Simulation summary

When RuPt4Zn (#123) is calculated with HSE06, the softest optical mode frequency at q = 0 (negative if unstable) is 61.64 cm^-1. When Xe (#229) is calculated with LDA (VWN) (remark: doubtful), the directional harmonic mean hole mass ⟨1/m_h*⟩⁻¹ is 1.962 mₑ. We ran PBEsol on ordered Cd0.75Mg0.25S0.5Te0.5 (#25) (+1.6% biaxial strain in the (100) plane, other dimensions held) and found that its theoretical band gap is 0.7 eV. We ran PET-OMat-S (machine-learned potential) on MgRePd6 (I4mm) and found that its volume per atom is 15 Å³ per atom. When Tl4Bi3Sb (#139) is calculated with PBEsol, the volume per atom is 30 Å³ per atom. When Co2PtNi (#38) is calculated with SOGGA, the largest single-site spin moment (m_max) is 1.799 Bohr magnetons. We ran r2SCAN on CrVF6 (#148) and found that its volume per atom is 12 Å³ per atom. When H2TeAsF5 (#4) is calculated with LDA, the effective mass of electrons is 1.05 mₑ. When CS2 (#136) (at 0.5 GPa) is calculated with LDA (remark: without LO-TO splitting), the highest optical phonon frequency at Γ is 1540 cm^-1. As measured, CS2 (Cmce) at ambient pressure has a highest zone-centre phonon of 1530 cm⁻¹ (ATR infrared). When La2Zr2S7 (Fd-3m) is calculated with SevenNet-l3i5 (machine-learned potential), the Voigt–Reuss–Hill shear modulus is 25.89 GPa, the isotropic Young's modulus in the Voigt–Reuss–Hill (VRH) scheme is 69.71 GPa, the C11 is 115.4 GPa, the C12 is 55.49 GPa, the C44 is 23.49 GPa and the Poisson's ratio (Hill) is 0.346. We ran PBEsol+D3(BJ) on H3Se2 (#1) and found that its theoretical minimum direct energy gap is 2.907 eV. We ran HSE06 on Hf3Co4Al (#166) and found that its volume per atom is 15 Å³ per atom. We ran MS2 on Cs2HI (#127) (+1% biaxial strain in the (001) plane, other dimensions held) and found that its effective mass of electrons is 0.71 mₑ. We ran SevenNet-0 (machine-learned potential) on TlLi2BiCl6 (#148) and found that its Voigt–Reuss–Hill shear modulus is 6.98 GPa, its isotropic Young's modulus in the Voigt–Reuss–Hill (VRH) scheme is 18.33 GPa, its C11 is 28.46 GPa, its C12 is 10.96 GPa, its C13 is 10.57 GPa and its C33 is 26.36 GPa. We ran rVV10 on VTe5 (#63) and found that its volume per atom is 32 Å³ per atom. We ran PBEsol on ordered BaHg2Si1.5Ge0.5O7 (#6) and found that its directional harmonic mean hole mass ⟨1/m_h*⟩⁻¹ is 2.295 mₑ.